{"formula": "BaCu2GaS4", "sg": "I-42m", "xc": "PBEsol", "incompressibility [GPa]": 67}
{"formula": "ScSmO₃", "sg": "Pnma", "lab value": "ScSmO3 (Pnma): band gap = 5.55 eV (film, ellipsometry)", "xc": "HSE06", "calculated E_gap [eV]": 4.2}
{"formula": "ZrO₂", "sg": "Pbcn", "lab value": "ZrO2 (phase not stated): formation enthalpy = -258.2 kcal/mol (298 K)", "xc": "SevenNet-l3i5 (machine-learned potential)", "E_form [eV atom⁻¹]": -3.3}
{"formula": "ZnHgBe₂S₄", "sg": "Cm", "xc": "r2SCAN+D4", "conduction-band effective mass [m0]": 0.24}
{"formula": "SrLaVO4", "sg": "Cmcm", "xc": "PBEsol", "magnetization M [μB per atom]": 0.3}
{"formula": "Al₂GaInP₄", "sg": "Pmm2", "case": "Alᵢ× defect, 64-atom supercell, referenced to the pure elements", "xc": "HSE06", "remark": "doubtful: it includes the strain energy of another functional's geometry", "energy of formation [eV]": 3.3}
{"formula": "(11-20)-oriented AlGaAsSb surface", "sg": "R3m", "case": "10.4 Å thick film", "xc": "PBEsol", "surface energy σ [J/m²]": 0.6}
{"formula": "(110)-oriented In₅Y₄Ba surface", "sg": "P4/mmm", "case": "10.7 Å thick film", "xc": "WC", "DOS near E_F (about ±0.2 eV) [states/eV per atom]": 0.765}
{"formula": "TaScBa₂O₆", "sg": "Amm2", "case": "Taᵢ× defect, 30-site supercell", "lab value": "undoped TaScBa2O6 (Fm-3m): band gap = 4.66 eV (powder, diffuse reflectance)", "xc": "HSE06", "calculated largest spacing between adjacent energy levels near the Fermi level [eV]": 2.991, "calculated E_LUMO − E_HOMO [eV]": 0.000}
{"formula": "Sn₃Au₂", "sg": "R-3c", "xc": "OFR2", "DOS near E_F (about ±0.4 eV) [states/eV per atom]": 0.445}
{"formula": "Mg₂Si", "sg": "Fm-3m", "lab value": "formation enthalpy = -67 kJ/mol", "xc": "rSCAN", "remark": "doubtful: it includes the strain energy of another functional's geometry", "E_form [eV atom⁻¹]": -0.2}
{"formula": "(10-10)-oriented Pd₆Ca₂As₃ surface", "sg": "P-62m", "case": "12.6 Å thick film", "xc": "HSEsol", "remark": "doubtful: it includes the strain energy of another functional's geometry", "surface energy σ [J/m²]": 1.0}